Sr$_2$ZrSnO$_6$ (Pmm2); rigid-ion Morse (force field) (remark: doubtful); volume 14.0 A^3/atom
CaCo$_4$O$_8$ (R-3m), -1% uniaxial strain along [0001]; GGA-PBEsol; magnetic moment per atom 0.15 μB/atom
SnGeSi$_4$ (P-1), -1.5% uniaxial strain along [010], other dimensions held; GGA-PBEsol; mean nearest-neighbor separation 2.379 Å; min. Ge–1NN distance 2.376 Å; first-shell Ge bond distance (max.) 2.624 Å
PtSi (P6$_3$mc); GGA-PBE; N(E) within ~0.2 eV of E$_F$ 0.331 states/eV per atom; Fermi velocity averaged over the Fermi surface 9.193 10⁵ m/s; G$_H$ 9.61 GPa; polycrystalline Young's modulus (Hill) 27.96 GPa; structural energy difference relative to the Pnma form 268.6 meV/atom
Li$_2$VNbO$_6$ (R-3); GGA-PBE; D$_{calc}$ 4.175 g cm⁻³; mean nearest-neighbor separation 1.922 Å; a-axis lattice constant 5.138 Å; c 13.24 Å; average nearest-neighbor distance at the 6-coordinate V site 1.885 Å
VO (I4/mmm), at 8 GPa; GGA-PBE; computed band-gap energy 0.00 eV
Ba$_2$SbNbS$_6$ (P-3m1), on the lattice of Ba2SbNbSe6; HSE; computed minimum direct band gap 1.057 eV
SnCO$_4$ (Cc); GGA-PBE; G$_H$ 23.71 GPa; polycrystalline Young's modulus (Hill) 60.13 GPa; Poisson's ratio (Voigt–Reuss–Hill average) 0.268; aggregate compressional wave velocity V$_P$ 4.321 km s⁻¹; polycrystalline shear wave velocity 2.434 km s⁻¹
calcite CaCO$_3$, at 4 GPa; GGA-PBEsol; static dielectric constant 10.6; vs measured: CaCO3 (calcite, R-3c) at ambient pressure: static permittivity 8 (300 K)
ScBiAl$_2$O$_6$ (R32); r²SCAN; formation enthalpy -2.82 eV atom⁻¹
Mg3Ti2O7 (Cmc21); SevenNet-0 (machine-learned potential); formation enthalpy -2.89 eV atom⁻¹
MgGeN$_2$ (P3m1); HSE03; computed minimum direct band gap 1.004 eV; vs measured: MgGeN2 (Pna21): band gap 4.28 eV (film, optical transmittance)
NaBiCl4, sheet, +4% biaxial strain in its plane; DFT-LDA; EA 5.14 eV
ordered Hf$_{0.5}$Zr$_{0.5}$ (Pm-3m); GGA-PBEsol; D$_{calc}$ 10.42 g cm⁻³; mean nearest-neighbor separation 3.034 Å; a-axis lattice constant 3.503 Å; shortest Zr nearest-neighbor distance 3.034 Å
Fe$_2$Co$_2$PdPtMnNi (R3m), at 3 GPa; GGA-PBE; volume 12.8 A^3/atom
K2LiMnF6 (Fm-3m); LAK (remark: doubtful: it includes the strain energy of another functional's geometry); formation enthalpy -3.16 eV atom⁻¹
ScRuB (P-62m); PET-MAD-S 1.6 (machine-learned potential); B$_0$ 180 GPa
Sb$_2$Te$_3$, free-standing 2D crystal, +3% biaxial strain in its plane; PBE+D3(BJ); EA 4.59 eV
AuCu$_5$Sn$_6$ (P-3m1); GGA-PBEsol; a-axis lattice constant 4.156 Å; c 15.23 Å; D$_{calc}$ 8.943 g cm⁻³; mean nearest-neighbor separation 2.600 Å; min. Cu–1NN distance 2.472 Å; first-shell Cu bond distance (max.) 2.702 Å
Ag$_3$Zn$_3$Ge$_2$ (Pmm2), +2.4% biaxial strain in the (001) plane; GGA-PBE; volume 17.5 A^3/atom
ZrTa$_4$C$_5$ (R-3m); PET-OMAD-S (machine-learned potential); volume 11.2 A^3/atom
Be$_2$RuPt (P4/mmm), at 2 GPa; GGA-PBEsol; volume 10.7 A^3/atom
Mn2PtPd5 (P4/mmm), on the lattice of Mn2PtNi5; GGA-PBEsol; N(E) within ~0.2 eV of E$_F$ 0.880 states/eV per atom; spin polarization near E$_F$ 40.66 %; largest local spin magnetic moment μ$_{spin}$ 3.251 μ_B
ordered Hf$_{0.25}$Zr$_{0.75}$Si (Pm); SevenNet-0 (machine-learned potential); volume 17.7 A^3/atom
CsCl-type FeAl, -0.8% biaxial strain in the (001) plane; EAM (force field) (remark: without LO-TO splitting); top zone-centre optical mode 271 1/cm
ordered Sn$_{0.5}$Ge$_{0.25}$Si$_{0.25}$O$_2$ (C2), +3% uniaxial strain along [100]; RPBE; energy difference ΔE with respect to the unstrained lattice 0.865 meV/atom; tension-positive uniaxial stress 0.569 GPa
Co$_5$Cu$_3$ (P-6m2), -2.4% biaxial strain in the (0001) plane; EAM (force field); energy difference ΔE with respect to the unstrained lattice 14.70 meV/atom; half-trace of the in-plane stress tensor (compression negative) -9.172 GPa
Ta2VN3 (Pmn21); GGA-PBE; computed band-gap energy 0.00 eV
willemite-II Si$_3$N$_4$ (I-43d), +2.25% shear strain between [001] and [110]; HSE06@PBE; computed band-gap energy 5.37 eV; vs measured: unstrained Si3N4 (amorphous): band gap 5.0 eV (298 K)
Lu3Mn3Ga2Si (P-6), -2% biaxial strain in the (0001) plane; GGA-PBEsol; N(E) within ~0.2 eV of E$_F$ 0.899 states/eV per atom; spin polarization near E$_F$ -33.15 %; largest local spin magnetic moment μ$_{spin}$ 2.470 μ_B; energy difference ΔE with respect to the unstrained lattice 5.185 meV/atom; half-trace of the in-plane stress tensor (compression negative) -2.471 GPa
ZrHf$_2$MoSi$_8$ (C222); GGA-PBE; D$_{calc}$ 6.829 g cm⁻³; mean nearest-neighbor separation 2.594 Å; a-axis lattice constant 8.529 Å; lattice constant b 8.832 Å; c 4.964 Å; average nearest-neighbor distance at the 14-coordinate Hf site 2.929 Å
ordered In$_{0.75}$Ga$_{0.25}$P (P-4m2); GFN1-xTB (tight binding); lowest ω$_{opt}$(Γ) (< 0 if imaginary) 52.12 1/cm